cadmium sulfide (CdS) (space group Cmc2₁) by LDA -> average volume per atom 24 Å³/atom; vs experiment: CdS (F-43m): volume 24.81 Å³/atom (diffraction)
Cu₂MgGeSe₄ (space group I4̄2m) by HSE06 -> electron effective mass 0.15 m0